First-principles data

Co$_3$InPbS$_2$ (space group R$\bar{3}$m, rhombohedral)
functional: GGA-PBEsol
energy of formation: -0.36 eV/atom

Ba$_2$PbP$_2$ (space group Cmc2$_1$, orthorhombic)
functional: DFT-LDA
theoretical smallest direct gap: 0.656 eV

Hf$_2$Ti$_3$NbN$_6$ (space group C2/m, monoclinic), (001)-plane biaxial strain: +2%, cell clamped out of plane
functional: GGA-PBEsol
density of states within about 0.4 eV of the Fermi level: 0.429 states/eV per atom
energy relative to the unstrained cell: 17.31 meV/atom
mean in-plane stress, positive in tension: 13.10 GPa

BiTeCl (space group P6$_3$mc, hexagonal), biaxially strained by +2% in the (0001) plane
functional: DFT-LDA
volume: 30.9 Å³/atom

V$_2$O$_3$ (space group R$\bar{3}$m, rhombohedral), biaxially strained by +0.8% in the (0001) plane
functional: PET-MAD-S 1.6 (machine-learned potential)
energy relative to the unstrained cell: 2.207 meV/atom
mean in-plane stress, positive in tension: 2.520 GPa

Cd$_4$ZnTe$_5$ (space group Imm2, orthorhombic), biaxially strained by -1.5% in the (001) plane
functional: Stillinger-Weber (force field)
volume: 32.3 Å³/atom

Mn$_2$Fe$_5$Pt (space group Amm2, orthorhombic), lattice parameters set to Mn$_2$Fe$_5$Ni values
functional: GGA-PBE
net moment: 1.67 μB/atom

YFeSi (space group P4/nmm, tetragonal)
functional: GGA-PBE
density of states within about 0.2 eV of the Fermi level: 0.879 states/eV per atom

Sc$_3$YIn$_2$Al$_3$N$_9$ (space group P31m, trigonal)
functional: DFT-LDA
theoretical smallest direct gap: 1.880 eV

MnCo$_2$NiB$_4$ (space group Pm, monoclinic)
functional: MACE-MPA-0 (machine-learned potential)
bulk modulus: 238 GPa

Sb$_4$Se$_3$Te$_3$, two-dimensional crystal, +4.5% in-plane biaxial strain
functional: CHGNet 0.3.0 (machine-learned potential)
energy relative to the unstrained cell: 6.229 meV/atom
mean in-plane stress, positive in tension: 0.557 N/m

Ca2N (space group R-3m)
functional: PBE+D3(BJ)
resistivity times mean free path, ρλ (in the basal plane): 21.70 10⁻¹⁶ Ω m²
resistivity times mean free path, ρλ (along c): 214.0 10⁻¹⁶ Ω m²

Cu2As2O7 (space group C2), +1% biaxial strain in the (100) plane
functional: GGA-PBE
remark: not the ground state
longest distance from As to its first shell of neighbours: 1.768 Å
strain normal to the (100) plane: -0.562 %

LiAgO (space group R3m, rhombohedral)
functional: HSEsol
theoretical band gap: 0.00 eV

Cu3In4Sn (space group P4mm)
functional: PBE+D3(BJ)
lattice constant a: 3.102 Å
lattice constant c: 16.09 Å
density: 8.243 g/cm³
mean distance to the nearest neighbour: 2.826 Å

cubic perovskite PbMoO$_3$ (space group Pm$\bar{3}$m, cubic)
functional: GGA-PBEsol
lattice constant a: 3.975 Å
density: 9.286 g/cm³
mean distance to the nearest neighbour: 2.152 Å
shortest distance from O to its first shell of neighbours: 1.987 Å
longest distance from O to its first shell of neighbours: 1.987 Å
experiment: a = 3.999 Å (neutron powder diffraction at room temperature)